Computed values

silica (SiO2) (Pccn, no. 56), (100)-plane biaxial strain: +2% | DFT-r2SCAN (remark: doubtful) | elastic strain energy: 6.713 meV atom⁻¹
orthorhombic perovskite lanthanum scandate, (001)-plane biaxial strain: -2.4% | DFT-PBE | theoretical bandgap energy: 3.88 eV; vs expt.: unstrained LaScO3 (Pnma): band gap 6.0 eV (onset of optical conductivity)
Bi3SbTe6, sheet, +2.4% uniaxial strain along a shortest lattice vector, other dimensions held | revPBE+D3(BJ) | theoretical bandgap energy: 0.75 eV
In2PbP2 (Cmcm, no. 63), uniaxial [100] strain of -0.8% | DFT-PBE | cell volume per atom: 26.2 Å^3/atom
ordered Sn0.125Si0.875 (Pm, no. 6), at the lattice parameters of GeSi7 | PET-OMat-S (machine-learned potential) | incompressibility: 100 GPa
PbCaZrHfO6 (F-43m) | DFT-PBE | m_e*: 0.39 mₑ
HfTiMo2Si4 (Pm, no. 6) | DFT-r2SCAN | ΔE_f: -0.48 eV atom⁻¹
Sc2Ga2AlN5 (I4mm, no. 107) | MACE-MPA-0 (machine-learned potential) | ΔE_f: -0.97 eV atom⁻¹
B2 LuAu (Pm-3m, no. 221), (001)-plane biaxial strain: +3% | WC | average v_F: 7.023 10⁵ m/s | mean in-plane normal stress in the tension-positive convention: 4.035 GPa
LiAgF2 (R-3m, no. 166) | PW91 | theoretical lowest direct bandgap: 3.186 eV
W3GeSi5 (Fmm2, no. 42), uniaxial [001] strain of -3% | DFT-PBE | elastic strain energy: 19.96 meV atom⁻¹ | uniaxial tensile stress (negative in compression): -15.86 GPa
GaZnAlO4 (R3m, no. 160), at the lattice parameters of ScZnAlO4 | PET-MAD-S 1.6 (machine-learned potential) | lowest zone-center optical phonon frequency (negative if imaginary): 101.2 cm⁻¹
h-boron nitride (P6_3/mmc, no. 194) | PET-OMat-S (machine-learned potential) (remark: doubtful: it includes the strain energy of another functional's geometry) | ΔE_f: -1.31 eV atom⁻¹; vs expt.: formation enthalpy -1.3 eV/atom (hexagonal, 298 K, fluorine combustion calorimetry)
CuPt-ordered Ga0.5Al0.5As (R3m, no. 160), uniaxial [0001] strain of -3% | DFT-PBE | lowest zone-center optical phonon frequency (negative if imaginary): 61.76 cm⁻¹
Nb4P2O (P-6m2, no. 187) | PET-MAD-S 1.6 (machine-learned potential) | cell volume per atom: 15.7 Å^3/atom
Rb4NCl (C2/m, no. 12) | DFT-PBEsol | cell parameter a: 14.99 Å | b: 4.518 Å | c-axis lattice parameter: 8.217 Å | calculated density: 2.373 g cm⁻³ | mean nearest-neighbour distance: 2.887 Å | angle β between the conventional lattice vectors a and c: 100.0 °